First-principles data

compound	space group	system	functional	result	lab value
cubic Nb	Im$\bar{3}$m, cubic	-	r2SCAN	a-axis lattice constant 3.304 Å	a = 3.3 Å (293 K, X-ray diffraction)
empressite (AgTe)	-	-	r2SCAN	atomic volume 26.8 Å³ per atom	volume = 25.74 Å³/atom (diffraction)
rhombohedral LaIr$_{3}$	R$\bar{3}$m, rhombohedral	-	PBE	a-axis lattice constant 5.413 Å; lattice parameter c 26.690 Å	a = 5.32, c = 26.34 Å (rhombohedral PuNi3 type, hexagonal setting, diffraction)
monoclinic Na$_{2}$In$_{2}$GeS$_{6}$	Cc, monoclinic	-	vdW-DF-cx	ΔE$_{f}$ -0.77 eV atom⁻¹	-
tetragonal CeB$_{4}$	P4/mbm, tetragonal	-	BLYP	atomic volume 10.8 Å³ per atom	volume = 10.64 Å³/atom (diffraction)
alunite (KAl$_{3}$(SO$_{4}$)$_{2}$(OH)$_{6}$)	-	-	r2SCAN	bulk modulus B 64 GPa	-
spinel ZnCo$_{2}$O$_{4}$	-	-	r2SCAN	atomic volume 9.3 Å³ per atom	-
orthorhombic LaGaO$_{3}$	-	-	HSE06	calculated minimum direct band gap 5.52 eV	band gap = 4.4 eV
chalcopyrite AgGaSe$_{2}$	-	-	AM05	atomic volume 24.6 Å³ per atom	volume = 24.42 Å³/atom (diffraction)
antifluorite Rb$_{2}$O	-	-	revPBE+D3	atomic volume 26.4 Å³ per atom	volume = 25.52 Å³/atom (diffraction)
hexagonal close-packed Os	-	-	SCAN	C33 949 GPa; C44 298 GPa; C66 292 GPa	C33 = 819.9 GPa (single crystal, 300 K), C44 = 270 GPa (single crystal), C66 = 268 GPa (single crystal)
double perovskite Sr$_{2}$YNbO$_{6}$	-	-	revPBE+D3	a-axis lattice constant 5.804 Å; lattice parameter b 5.889 Å; lattice parameter c 10.067 Å; β angle 125.00 deg	-
monoclinic Y$_{2}$Mo$_{4}$O$_{15}$	P2$_{1}$/c, monoclinic	-	PBE0	atomic volume 16.2 Å³ per atom	volume = 15.79 Å³/atom (293 K, diffraction)
orthorhombic Re$_{2}$O$_{7}$	P2$_{1}$2$_{1}$2$_{1}$, orthorhombic	-	PET-OMATPES (a learned potential that was trained on r2SCAN), at its own relaxed structure and not DFT's	ΔE$_{f}$ -1.51 eV atom⁻¹	formation enthalpy = -1245 kJ/mol (298 K)
tetragonal Zn$_{3}$As$_{2}$	P4$_{2}$/nmc, tetragonal	structure from r2SCAN relaxation	PBE0	calculated E$_{gap}$ 1.21 eV	Zn3As2 (I41/acd): band gap = 1.0 eV
spinel ZnGa2O4	Fd-3m	-	revPBE	static dielectric constant 12.4	static permittivity = 11.3 (single crystal, capacitance)
wulfenite (PbMoO$_{4}$)	I4$_{1}$/a, tetragonal	-	PBE0	ΔE$_{f}$ -1.79 eV atom⁻¹	formation enthalpy = -1051.9 kJ/mol (wulfenite, 298.15 K)
HgTe	F-43m	-	PBEsol	ΔE$_{f}$ -0.14 eV atom⁻¹	formation enthalpy = -7.6 kcal/mol (298 K)
orthorhombic Ba$_{3}$P$_{3}$O$_{10}$Cl	Pca2$_{1}$, orthorhombic	-	r2SCAN	atomic volume 16.7 Å³ per atom	volume = 16.64 Å³/atom (293 K, diffraction)
SrHfO3	Pnma	-	rev-vdW-DF2	ΔE$_{f}$ -3.56 eV atom⁻¹	formation enthalpy = -1784 kJ/mol, or -3.697 eV/atom (298 K, Kubaschewski's thermochemical tables)
rutile FeF$_{2}$	-	-	optB88-vdW	calculated minimum direct band gap 0.44 eV	-
dolomite (CaMg(CO$_{3}$)$_{2}$)	-	-	PBEsol, at 300 K with vibrations, on the crystal relaxed again in that	atomic volume 10.8 Å³ per atom	volume = 10.72 Å³/atom (diffraction)
tetragonal Ba$_{2}$ZrS$_{4}$	I4/mmm, tetragonal	using the r2SCAN-rVV10 relaxed structure	G0W0 from r2SCAN	calculated minimum direct band gap 1.96 eV	-
HfGeO4	I41/a	-	r2SCAN	G$_{iso}$ 104 GPa; isotropic modulus of elasticity E 272 GPa; polycrystalline Poisson's ratio ν 0.309; C11 443 GPa; C12 183 GPa; C13 144 GPa	-